Ba4In6O13 (Iba2, No. 45) | HSEsol | mean atomic volume 15.3 A^3/atom [experiment: volume 15.51 Å³/atom (diffraction)]